tetragonal TlS in I4/mcm / HSE06 / theoretical smallest valence-to-conduction band separation at the same k-point: 1.49 eV; vs experiment: TlS (α-NaFeO2 type, R-3m): optical gap = 1.0 eV (normal conditions, approximate, optical absorption)
Ca3PbS4 in Pmmm / r2SCAN+rVV10 / average volume per atom: 24 Å3/atom
MoN (10-11) in P63/mmc / r2SCAN / surface energy per unit area: 2.1 J/m²
ScCu2Al in Fm-3m / r2SCAN / mass density: 5.66 g/cc / formation energy ΔE_cp relative to the most competing phases: -17 meV atom⁻¹ / cohesive energy: 4.29 eV/atom / N(E_F): 0.37 per eV per atom
Sr6Y2Al4O15 in C2 / r2SCAN / shear modulus μ: 59 GPa / tensile modulus: 148 GPa
half-Heusler MnNiSb in F-43m / PBEsol / mean spin polarisation of the phonon-limited current: 100 % / max. current spin polarization P_max over all directions (e–ph scattering only): 100 % / magnitude of the mean spin polarization P of the phonon-limited conductivity: 100 % / smallest principal value of the phonon-limited resistivity tensor at 300 K: 9.19 micro-ohm cm
PbCuAsO4 in P-1 / r2SCANh / ε_∞: 3.97 / frequency of the lowest-lying optic mode at the zone centre: 51 cm^-1 / maximum zone-center phonon frequency with LO-TO splitting: 887 cm^-1
ZnAl2GeN4 in I-42m / r2SCANh / ε_∞: 4.66 / frequency of the lowest-lying optic mode at the zone centre: 198 cm^-1 / maximum zone-center phonon frequency with LO-TO splitting: 874 cm^-1
YBiO3 in R3c / r2SCAN / BTE-calculated LTC along the a axis at 300 K using r2SCAN: 3.30 W m⁻¹ K⁻¹ / lattice thermal cond. κ_latt ∥ b (T = 300 K, r2SCAN, Boltzmann eq.): 3.30 W m⁻¹ K⁻¹ / lattice thermal conductivity along the c axis at 300 K (BTE, r2SCAN): 3.42 W m⁻¹ K⁻¹ / r2SCAN BTE mean free path Λ_50 at 50% thermal conductivity accumulation at 300 K: 33.8 nm / average lattice thermal conductivity κ_L at 300 K without isotope scattering (Boltzmann transport equation, r2SCAN): 3.34 W m⁻¹ K⁻¹ / four-phonon scattering fraction for heat-carrying modes at 300 K from the Boltzmann transport equation with r2SCAN: 13.9 %
moncheite (PtTe2) / rev-vdW-DF2 / theoretical E_g: 0.0 eV; vs experiment: PtTe2 (layered 1T, P-3m1): band gap = 0.5 eV (monolayer, scanning tunneling spectroscopy)
SrSn2O3 in Pcca / r2SCAN+rVV10 / enthalpy of formation: -2.0 eV/atom
TiNbB in Cmcm / PBEsol with the coupling to phonons / γ: 9.57 mJ/(mol K²)
NbGeH (21-31) in P-6m2 / r2SCAN / surface energy per unit area: 2.0 J/m²
SrPdTeO6 in P312 / strained cells' levels (r2SCAN, without spin-orbit coupling) / conduction-band deformation potential: 3.4 eV
Sc2Ni3Be (20-23) in P63/mmc, nonmagnetic calculation / r2SCAN / surface energy per unit area: 1.9 J/m²
Mg2AsN3 in Cmc21 / a fit to the RPA's screening (on r2SCAN's bands) / screening wave vector: 1.35 Å⁻¹